* rhombohedral NaAsF6: PBEsol lattice constant c 14.20 Å, density 3.085 g/cm³, mean distance to the nearest neighbour 1.829 Å [lab value: a = 5.336, c = 13.979 Å (powder XRD)]
* Sn5Si7 (space group P3m1), +1.6% (10-10) biaxial strain: PBE lattice constant c 21.14 Å, density 4.045 g/cm³, mean distance to the nearest neighbour 2.517 Å, shortest distance from Sn to its first shell of neighbours 2.595 Å, longest distance from Sn to its first shell of neighbours 2.906 Å, strain normal to the (10-10) plane -1.214 %
* MoZrS4 (space group P-6m2), -0.75% axial strain in the [11-20] direction: PBE+D3(BJ) lattice constant c 12.03 Å, density 4.537 g/cm³, mean distance to the nearest neighbour 2.479 Å, shortest distance from Zr to its first shell of neighbours 2.520 Å, longest distance from Zr to its first shell of neighbours 2.524 Å, mean transverse strain 0.205 %
* NbSiC2 (space group P63mc): PBEsol (remark: doubtful) lattice constant c 11.05 Å
* PbF4 (space group I4/mmm): PBE+D3(BJ) (remark: doubtful) lattice constant c 8.119 Å [lab value: a = 4.247, c = 8.03 Å (SnF4 type)]
* Ge3Si3N8 (space group P-6), +1.6% (11-20) biaxial strain: PBE lattice constant c 3.074 Å, density 4.109 g/cm³, mean distance to the nearest neighbour 1.791 Å, shortest distance from Ge to its first shell of neighbours 1.857 Å, longest distance from Ge to its first shell of neighbours 1.891 Å, strain normal to the (11-20) plane -1.251 %
* TiSn2Ba3O9 (space group P4/mmm), +0.8% (100) biaxial strain: r2SCAN lattice constant c 12.35 Å, density 6.727 g/cm³, mean distance to the nearest neighbour 2.196 Å, shortest distance from Sn to its first shell of neighbours 2.037 Å, longest distance from Sn to its first shell of neighbours 2.112 Å, strain normal to the (100) plane -0.512 %
* SnPb4S4Te (space group R3m), +4.5% axial strain in the [010] direction: PBEsol lattice constant c 50.76 Å, density 7.389 g/cm³, mean distance to the nearest neighbour 2.934 Å, shortest distance from S to its first shell of neighbours 2.833 Å, longest distance from S to its first shell of neighbours 2.998 Å, mean transverse strain -1.514 %